Calculations on Cd2SeTe3Zn2 (space group C2, no. 5) with rev-vdW-DF2 (remark: doubtful: it includes the strain energy of another functional's geometry) yield an enthalpy of formation of -0.45 eV atom⁻¹.
Calculations on D019 Ti3Sn (space group P63/mmc) with PBEsol+SOC yield a DOS within ~0.2 eV of E_F of 1.105 states/eV per atom.
Calculations on HgHfF6 (space group R-3) with PBEsol yield a ⟨d_NN⟩ of 2.036 Å and an average distance from the Hf site to its 6 nearest neighbors of 2.000 Å.
With BEEF-vdW, we obtain for Cu2I6Te (space group R-3, no. 148) a calculated direct band gap of 1.029 eV.
With PET-OMAD-S+D3(BJ) (machine-learned potential), we obtain for CdSbCl (space group P21/m) (remark: doubtful: this method may have relaxed the cell to another structure than the given one) a lowest optical-branch frequency at the BZ center (negative for an imaginary mode) of 36.17 cm-1.
Calculations on zincite (zinc oxide) ((10-10) in-plane biaxial strain of +1.2%) with LDA yield a mean atomic volume of 11.6 Å^3/atom. In experiments on unstrained ZnO (P63mc), the volume is 11.90 Å³/atom (298 K, diffraction).
With MACE-MPA-0 (machine-learned potential), we obtain for KBa2PO (space group P4/mmm) a mean atomic volume of 28.8 Å^3/atom.
With r²SCAN+rVV10, we obtain for ordered Hf0.2Ti0.8S2 (space group C2/m, no. 12) ((001) in-plane biaxial strain of -0.8%) a longest S–neighbour distance in the first coordination sphere of 2.529 Å and an ε_zz (z normal to the (001) plane) of 0.645 %.
Calculations on VFeB2 (space group Amm2) (at 10 GPa) with PBEsol yield a DOS within ~0.2 eV of E_F of 0.537 states/eV per atom, an average Fermi velocity of 3.220 10⁵ m/s, a degree of spin polarisation around E_F of -12.11 % and a highest spin magnetic moment among all atomic sites of 1.447 μB.
With r2SCAN, we obtain for Al2SSeTe (space group Cc, no. 9) (fixed Ga2SeSTe cell) (remark: without LO-TO splitting) a highest optical phonon frequency at Γ of 457 cm-1.
Calculations on Cu2IrTi (space group Fm-3m, no. 225) with HSE06 yield an enthalpy of formation of -0.11 eV atom⁻¹.
Calculations on Ag2ZnSiSe3S (space group P1) with PBEsol yield a mean atomic volume of 22.4 Å^3/atom.
Calculations on SbOF (antimony(III) oxyfluoride) (space group Pna2_1, no. 33) with revPBE0 yield a calculated direct band gap of 5.798 eV.
With r2SCAN, we obtain for LaNPdSi (space group P4/nmm, no. 129) a phonon-limited in-plane resistivity ρ_ab at 300 K of 30.58 μΩ cm, an e-ph resistivity at 300 K (I ∥ c) of 40.67 μΩ cm, an electron-phonon interaction constant lambda of 0.456 and an electron MFP at 300 K of 5.251 nm.
Calculations on double perovskite GeLa2MgO6 with HSE06 yield a lattice parameter a of 5.515 Å, a lattice parameter c of 13.29 Å, a ρ of 6.697 g/cc, a ⟨d_NN⟩ of 2.013 Å, a min. La–1NN distance of 2.422 Å and a longest La–neighbour distance in the first coordination sphere of 2.422 Å.
With PBEsol, we obtain for AlGaN3Sc (space group I4mm, no. 107) ((110) in-plane biaxial strain of +4.5%) a strain energy of 41.47 meV/atom and a mean in-plane normal stress in the tension-positive convention of 13.34 GPa.